Task: estimate the SCAN result for rhombohedral TiHfCSi (R3m, No. 160).
Answer: N(E) within ~0.2 eV of EF 0.383 states/eV per atom and ⟨vF⟩ 5.084 10⁵ m/s

Task: estimate the DFT (PBE) result for trigonal ordered Cd0.5Zn0.5S0.75Se0.25 (P3m1, No. 156) ([0001] axis strained uniaxially by +1.5%).
Answer: calculated Eg^dir 1.135 eV

Task: estimate the DFT-LDA result for HfTi2Mo3N6 (P3m1).
Answer: N(E) within ~0.4 eV of EF 0.388 states/eV per atom

Task: estimate the DFT (PBEsol) result for CsNiCl3-type CdCsBr3 (+5.4% shear deformation between [11-20] and [1-100]).
Answer: calculated VBM–CBM gap 2.7 eV
Experiment gives unstrained CdCsBr3 (P63/mmc) an optical gap of 4.1 eV (experimental value quoted from earlier work).